Within HSE, Sr6Ir(CN2)2N3 [P21212] is found to have a largest magnitude of the magnetisation integrated over one Ir-centred atomic sphere of 0.76 μB and a largest magnitude of the magnetisation integrated over one N-centred atomic sphere of 0.27 μB.
Within HSE, lutetium titanium oxide (LuTiO3) [Cc] is found to have a largest magnitude of the magnetisation integrated over one Ti-centred atomic sphere of 0.64 μB.
Within HSE, Rb2MoIBr5 [I4mm] is found to have a largest magnitude of the magnetisation integrated over one Mo-centred atomic sphere of 1.50 μB.
Within HSE, alluaudite-type KCu4(AsO4)3 is found to have a largest magnitude of the magnetisation integrated over one Cu-centred atomic sphere of 0.79 μB.
Within HSE, gersdorffite-Pca21 (NiAsS) is found to have a largest magnitude of the magnetisation integrated over one Ni-centred atomic sphere of 1.07 μB.
ZnNiO(AsO4) [Pnma] was studied in HSE, where its largest magnitude of the magnetisation integrated over one Ni-centred atomic sphere equals 1.00 μB and its largest magnitude of the magnetisation integrated over one O-centred atomic sphere equals 0.15 μB.
C12H32CuLi2O18 [P1] was studied in HSE, where its largest magnitude of the magnetisation integrated over one Cu-centred atomic sphere equals 0.73 μB.
IrCl6F2 [P21/c] was studied in HSE, where its largest magnitude of the magnetisation integrated over one Ir-centred atomic sphere equals 0.48 μB.
Within HSE, SrTe2F11 [Ibam] is found to have a largest magnitude of the magnetisation integrated over one F-centred atomic sphere of 0.30 μB.
Sr2NdCu2GaO7 [Ima2] was studied in HSE (remark: 4f moments left out), where its largest magnitude of the magnetisation integrated over one Cu-centred atomic sphere equals 0.68 μB.
MnTaO4 [P2/c] was studied in HSE, where its largest magnitude of the magnetisation integrated over one Mn-centred atomic sphere equals 3.32 μB.
Mn7W(PO4)12 [P1] was studied in HSE, where its largest magnitude of the magnetisation integrated over one Mn-centred atomic sphere equals 2.60 μB and its largest magnitude of the magnetisation integrated over one O-centred atomic sphere equals 0.23 μB.
cadmium cobalt tin oxide (CdCoSnO4) [Imma] was studied in HSE, where its largest magnitude of the magnetisation integrated over one Co-centred atomic sphere equals 2.63 μB.
Within HSE, graftonite-type Fe3(PO4)2 is found to have a largest magnitude of the magnetisation integrated over one Fe-centred atomic sphere of 3.41 μB.
Within HSE, FeAs2O7 [C2] is found to have a largest magnitude of the magnetisation integrated over one Fe-centred atomic sphere of 3.58 μB.
Within HSE, NaMn2AsO6 [R3] is found to have a largest magnitude of the magnetisation integrated over one Mn-centred atomic sphere of 4.17 μB.
LaBi4Fe5O15 [P1] was studied in HSE, where its largest magnitude of the magnetisation integrated over one Fe-centred atomic sphere equals 3.98 μB.
Within HSE, LiCrSi2O6 [P21/c] is found to have a largest magnitude of the magnetisation integrated over one Cr-centred atomic sphere of 2.41 μB. As measured, it has an ordered moment of 2.06 μB (for Cr, by neutron diffraction).
NH4CuCl3 [P-4m2] was studied in HSE, where its largest magnitude of the magnetisation integrated over one Cu-centred atomic sphere equals 0.67 μB.
Within HSE, protactinium niobium vanadium oxide (PaNbVO6) [P-31c] is found to have a largest magnitude of the magnetisation integrated over one V-centred atomic sphere of 2.05 μB and a largest magnitude of the magnetisation integrated over one Pa-centred atomic sphere of 0.11 μB.
Within HSE, Sr2CuZnO2Se2 [P3m1] is found to have a largest magnitude of the magnetisation integrated over one Cu-centred atomic sphere of 0.59 μB and a largest magnitude of the magnetisation integrated over one O-centred atomic sphere of 0.17 μB.
BaFe(AsO4)2 [C2/m] was studied in HSE, where its largest magnitude of the magnetisation integrated over one Fe-centred atomic sphere equals 3.35 μB.
Within HSE, scandium nickel germanide (Sc2NiGe2) [C2/m] is found to have a largest magnitude of the magnetisation integrated over one Sc-centred atomic sphere of 0.21 μB and a largest magnitude of the magnetisation integrated over one Ni-centred atomic sphere of 0.11 μB.
Tl2AgBrCl3 [Amm2] was studied in HSE, where its largest magnitude of the magnetisation integrated over one Ag-centred atomic sphere equals 0.36 μB, its largest magnitude of the magnetisation integrated over one Br-centred atomic sphere equals 0.15 μB and its largest magnitude of the magnetisation integrated over one Cl-centred atomic sphere equals 0.12 μB.
Within HSE, bismuth manganese titanium oxide (Bi2MnTiO6) [Pm] is found to have a largest magnitude of the magnetisation integrated over one Mn-centred atomic sphere of 4.02 μB.
Within HSE, lanthanum iridium fluoride (LaIrF7) [P21/c] is found to have a largest magnitude of the magnetisation integrated over one Ir-centred atomic sphere of 0.54 μB.
Within HSE, CoMnB2O5 [P-1] is found to have a largest magnitude of the magnetisation integrated over one Mn-centred atomic sphere of 4.16 μB and a largest magnitude of the magnetisation integrated over one Co-centred atomic sphere of 2.63 μB.
Na3AuIn3O8 [C2/m] was studied in HSE, where its largest magnitude of the magnetisation integrated over one Au-centred atomic sphere equals 0.31 μB and its largest magnitude of the magnetisation integrated over one O-centred atomic sphere equals 0.28 μB.
Within HSE, C4H16Cl2CuN4O8 [P-1] is found to have a largest magnitude of the magnetisation integrated over one Cu-centred atomic sphere of 0.69 μB.
silver manganese iridium chloride (AgMnIrCl6) [P-31c] was studied in HSE, where its largest magnitude of the magnetisation integrated over one Mn-centred atomic sphere equals 4.50 μB.
Within HSE, EuMnTeO6 [P312] is found to have a largest magnitude of the magnetisation integrated over one Eu-centred atomic sphere of 5.97 μB and a largest magnitude of the magnetisation integrated over one Mn-centred atomic sphere of 3.30 μB.
SrFeSn(PO4)3 [R-3] was studied in HSE, where its largest magnitude of the magnetisation integrated over one Fe-centred atomic sphere equals 4.12 μB.